Task: estimate the r²SCAN result for Ca3PbS4 (P4/mmm, tetragonal).
Answer: lattice parameter along the a axis 4.087 angstrom, cell parameter along the c axis 11.56 angstrom, mass per unit volume 3.920 g cm⁻³, nearest-neighbor distance averaged over all atoms 2.851 angstrom, distance from lead to the closest atom in its first coordination shell 2.890 angstrom and longest Pb bond length in the first coordination shell 2.961 angstrom

Q: What does SevenNet-0 (machine-learned potential) give for KRhF6 (R-3, rhombohedral)?
A: The volume is 15.7 A^3/atom.

Task: estimate the rSCAN result for SrNbNO2 (P4mm) (on the lattice of BaNbNO2).
Answer: calculated direct band gap 2.298 eV
Experimentally, unstrained SrNbNO2 (perovskite, I4/mcm) has a band gap of 1.8 eV (powder, UV-vis diffuse reflectance spectroscopy).

Task: estimate the GGA-PBEsol result for cubic spinel ZnGa2O4 (-1.5% uniaxial strain along [111], other dimensions held).
Answer: lowest ω_opt(Γ) (< 0 if imaginary) 126.0 cm^-1, direction-averaged optical dielectric constant 4.210, polarization-averaged long-wavelength refractive index 2.052 and birefringence Δn (ne − no) -0.011
Experiment gives unstrained ZnGa2O4 (Fd-3m) an electronic permittivity of 3.78 (single crystal, infrared ellipsometry). Experiment gives unstrained ZnGa2O4 (spinel, Fd-3m) a refractive index of 1.948 (single crystal, at 600 nm, ellipsometry).

Task: estimate the HISS result for Mg2AgAlSe4 (I-42m, tetragonal) (+2.4% biaxial strain in the (001) plane).
Answer: calculated bandgap energy 3.21 eV

Q: What does HSE give for SnGe (C2/m, monoclinic) (at 8 GPa)?
A: The calculated bandgap energy is 0.58 eV.

Task: estimate the GGA-PBEsol result for PdSe2 (Pa-3, cubic) (at 16 GPa).
Answer: lowest ω_opt(Γ) (< 0 if imaginary) 46.53 cm^-1

Q: What does rev-vdW-DF2 give for Li2HgSiSe4 (I-42m, tetragonal)?
A: The volume is 24.3 A^3/atom.

Q: What does HSEsol give for NiPd3Zn4As4 (P-43m)?
A: The volume is 16.3 A^3/atom.

Q: What does GGA-PBEsol give for Ca3Li2Al (P4/mmm, tetragonal)?
A: The lowest ω_opt(Γ) (< 0 if imaginary) is 78.02 cm^-1.

Task: estimate the r²SCAN result for La3TaO7 (Cmcm) (on the lattice of Y3TaO7).
Answer: nearest-neighbor distance averaged over all atoms 2.093 angstrom and mean first-shell distance ⟨R⟩ for the La site 2.376 angstrom

Q: What does LDA give for RbCO3 (R-3c, rhombohedral) (-2.4% biaxial strain in the (11-20) plane) (remark: doubtful: the average over energy may be far from the value at the Fermi level itself, and can even change the other way)?
A: The electronic density of states near the Fermi level (within about 0.2 eV) is 1.097 states/eV per atom.

Q: What does r²SCAN give for AuCuSb2Se4 (I-4, tetragonal)?
A: The electron effective mass is 0.60 m₀.

Q: What does GGA-PBEsol give for CsNO3 (Pmmn)?
A: The calculated bandgap energy is 3.09 eV.

Task: estimate the SG4 result for CoAl2 (P4/mmm).
Answer: volume 14.6 A^3/atom

Q: What does HSE give for Al4P3As (P-4m2, tetragonal)?
A: The calculated direct band gap is 2.202 eV.

Q: What does GGA-PBEsol give for Fr4Au4Se3S (Imm2, orthorhombic) (at 4.5 GPa)?
A: The direction-averaged optical dielectric constant is 6.077 and the polarization-averaged long-wavelength refractive index is 2.465.

Task: estimate the mBEEF result for RbMgBi (P4/nmm).
Answer: volume 36.4 A^3/atom

Task: estimate the GFN1-xTB (tight binding) result for Ge3Si (Pmma) (+1.5% biaxial strain in the (010) plane) (remark: without LO-TO splitting).
Answer: ω_max(Γ) 314 cm^-1

Q: What does r²SCAN give for LaTaN2O (Pmc2_1, orthorhombic)?
A: The volume is 13.3 A^3/atom.

Task: estimate the r2SCAN0 result for Hf2ZrS6 (Cm, monoclinic).
Answer: calculated direct band gap 2.876 eV

Task: estimate the GGA-PBEsol result for ZrNb4VN6 (R3, rhombohedral).
Answer: incompressibility 323 GPa

Task: estimate the MS-B86bl result for MnPd2Pt (P4/mmm, tetragonal).
Answer: net spin moment 1.14 μB per atom

Task: estimate the r²SCAN result for Mg3Zn2O5 (R-3m, rhombohedral) (+1.6% biaxial strain in the (0001) plane).
Answer: calculated bandgap energy 3.51 eV

Task: estimate the HSE result for AgGa7 (Fm-3m).
Answer: electronic density of states near the Fermi level (within about 0.2 eV) 0.267 states/eV per atom

Q: What does GGA-PBEsol give for Ta2W2Ru (I4/mmm)?
A: The formation energy from the elements is -0.20 eV atom⁻¹.

Task: estimate the GGA-PBEsol result for CaMgAg4 (F-43m, cubic) (remark: without LO-TO splitting).
Answer: ω_max(Γ) 234 cm^-1

Task: estimate the PET-OMAD-S (machine-learned potential) result for Y2CuGa3 (Cm, monoclinic).
Answer: volume 18.9 A^3/atom

Q: What does GGA-PBEsol give for Ti3Al (Pmmn)?
A: The incompressibility is 122 GPa.
In experiments on Ti3Al (P63/mmc), the bulk modulus is 113 GPa.

Task: estimate the GGA-PBEsol result for MgScSe2 (P4/mmm, tetragonal).
Answer: θD^el 358.6 K

Q: What does r²SCAN give for Mg2BeCd3Te6 (P3m1, trigonal)?
A: The directional harmonic mean hole mass ⟨1/mh*⟩⁻¹ is 0.349 m₀.

Task: estimate the OFR2 result for rutile-type IrO2.
Answer: electronic density of states near the Fermi level (within about 0.2 eV) 0.498 states/eV per atom